Calculated properties

Ga₂AlP₂N (Cm, monoclinic) was studied in DFT (LDA), where its hole mass (harmonic mean over directions) equals 0.480 m_e, its shear modulus (Hill average) equals 60.93 GPa, its Young's modulus (Hill average) equals 155.4 GPa, its Poisson's ratio (Hill average) equals 0.275 and its Vickers hardness (empirical estimate) equals 9.201 GPa.

La₂Mn₂O₃Te₂ (I4/mmm, tetragonal) (-2.4% equibiaxial strain in (100)) was studied in DFT-PBEsol, where its net magnetic moment equals 0.00 μB/atom.

AlBSb2 (Pmn21) was studied in DFT-r2SCAN (remark: without LO-TO splitting), where its highest zone-center phonon frequency equals 530 cm-1.

Within DFT-PBEsol, zinc-blende MgTe ([001], [110] shear strain component = +4.5%) (remark: without LO-TO splitting) is found to have a highest zone-center phonon frequency of 240 cm-1. In the lab, unstrained MgTe (phase not stated) shows a zone-centre TO phonon of 235 cm⁻¹ (300 K, Raman spectroscopy).

Within PBEsol+DMFT, Sc₂RuIr (P4/mmm, tetragonal) is found to have a largest lasting moment of a d shell in the paramagnet of 0.033 μB, a largest instantaneous moment of a d shell of 1.420 μB and a mass enhancement of the quasiparticles of 1.040.

Within HISS, Ir (I4/mmm, tetragonal) is found to have a volume of 14.3 Å³/atom. In experiments on Ir (Fm-3m), the volume is 14.15 Å³/atom (diffraction).

AgGa₄AlS₈ (P4̄2m, tetragonal) was studied in DFT-HSE06, where its density equals 3.594 g/cm³, its mean distance to the nearest neighbour equals 2.278 Å, its lattice constant a equals 5.215 Å, its lattice constant c equals 11.39 Å and its mean distance from the S site to its 3 nearest neighbours equals 2.339 Å.

ordered Hg₀.₂₅Mg₀.₅Zn₀.₂₅Se₀.₂₅Te₀.₇₅ (Amm2, orthorhombic) was studied in DFT-r2SCAN, where its volume equals 31.0 Å³/atom.

Within HISS+SOC, ordered TiTa₀.₅Nb₀.₅N₂ (I4/mmm, tetragonal) is found to have a volume of 9.9 Å³/atom.

K2NiF4-type Ca₂SiO₄ was studied in SevenNet-l3i5 (machine-learned potential), where its formation energy equals -2.88 eV/atom. Experiment gives Ca2SiO4 (β, P21/c) a formation enthalpy of -551.5 kcal/mol (298 K).

Within DFT-PBEsol, VCuAl (I4mm, tetragonal) is found to have a lowest optical phonon at the zone centre (negative if imaginary) of 189.0 cm⁻¹, a resistivity from phonons at 300 K (in the basal plane) of 21.48 μΩ cm, a resistivity from phonons at 300 K (along c) of 41.51 μΩ cm, an electron-phonon coupling constant λ of 0.288 and an electrons' mean free path at 300 K of 5.810 nm.

Within DFT (LDA), ordered Li₃As₀.₅P₀.₅ (P6̄m2, hexagonal) is found to have a volume of 14.5 Å³/atom.